DFT results

HSEsol predicts that Mg2HgZnS4(11-20) (P3m1, #156) (t_film = 6.0 Å) has an electron affinity χ of 3.45 eV. rVV10 predicts that a 2D sheet of TaMoReSe6 (Cm, #8) (3 layers thick) (remark: doubtful) has an ionization potential of 4.96 eV. BEEF-vdW gives In4Bi3SbS8 (R-3m, #166) a computed band gap of 0.00 eV. PBEsol predicts that ZrO2 (Pnma, #62) has a cell volume per atom of 14.1 Å³ per atom. Measurements on ZrO2 (P21/c) find a volume of 11.88 Å³/atom (diffraction). HISS predicts that the (010) surface of MgZn4O5 (Immm) (4.3 Å film) has an electron affinity χ of 2.74 eV. Experimentally, Zn0.8Mg0.2O (P63mc) has an electron affinity of 3.7 eV (film, UPS and UV-vis Tauc gap). r2SCAN predicts that the (100) surface of Mg7Zn2Al2 (C2/m) (10.6 Å film) has a mean nearest-neighbor separation of 2.753 angstrom, a vertical distance between the film's topmost and bottommost nuclei of 9.391 angstrom and a minimum nearest-neighbour distance of 2.649 angstrom. sX-LDA gives Ru substituting for Si in Si2N2O (Cmc21) (25% Ru) a computed widest band gap in the vicinity of the Fermi level of 2.262 eV and a computed HOMO-LUMO gap of 2.262 eV. vdW-DF3-opt1 predicts that the (100) surface of ScRuPtSn (I-4m2) (10.7 Å film) (remark: doubtful: it includes the strain energy of another functional's geometry) has a surface energy γ of 1.81 J m-2. PBEsol predicts that a (010)-cut slab of NbW2Mo (~9 Å thick, indexed on the ordered crystal's axes) has a WF of 4.66 eV. r2SCAN gives Ca4La2As3O2(101) (I4/mmm, #139) (t_film = 13.3 Å) a WF of 2.28 eV. HSE06 predicts that Ga2AsSb(100) (P21, #4) (t_film = 3.8 Å) (remark: doubtful: this k-mesh is coarse for a metal) has an electron affinity χ of 3.71 eV. PET-OMAD-S (machine-learned potential) gives Nb3Ta (Fmmm) a cell volume per atom of 17.6 Å³ per atom.